Simulation summary

We ran PBE+U on monoclinic Cs2CuV3F12 [C2/m] and found that its volume per atom is 17.0 A^3/atom.

Measurements on CdTe (F-43m) find a bulk modulus of 42.1 GPa. When hexagonal CdTe is calculated with MS2, the bulk modulus B_0 is 41 GPa.

We ran DFT (PBEsol) on FePt2Mn [Pmmm] (-2% uniaxial strain along [010]) and found that its longest Pt–X distance (X = first-shell neighbor) is 2.772 Å and its average lateral strain is 0.775 %.

We ran DFT (PBEsol) on monoclinic ordered CoGe0.25Si0.75 [P21] and found that its volume per atom is 11.7 A^3/atom.

We ran PBE+U on CaCrTaO5 [C2/c] and found that its volume per atom is 13.7 A^3/atom.

We ran DFT (PBEsol) on tetragonal Ga2AlP3 [I-4m2] (remark: doubtful: it includes the strain energy of another functional's geometry) and found that its total-energy difference E − E(ordered C222) is -0.428 meV per atom.

As measured, unstrained AlPO4 (P3221) has an electronic permittivity of 2.35 (along c, optical value quoted from Weber's handbook). As measured, unstrained AlPO4 (berlinite, P3121) has a refractive index of 1.524 (at 589 nm). We ran DFT (PBEsol) on tetragonal AlPO4 [I-4] (under biaxial strain of +1% in the (001) plane) and found that its lowest zone-center optical phonon frequency (negative if imaginary) is 110.1 cm^-1, its average high-frequency dielectric constant is 2.154, its static refractive index n(0) averaged over directions is 1.468 and its optical anisotropy Δn (n_e − n_o) is 0.001.

When tetragonal LuSi2TaO8 [I-4] ((001) biaxial strain, ε_∥ = +2.4%, ε_⊥ = 0) is calculated with HSE06@PBE, the theoretical minimum vertical band gap is 5.288 eV.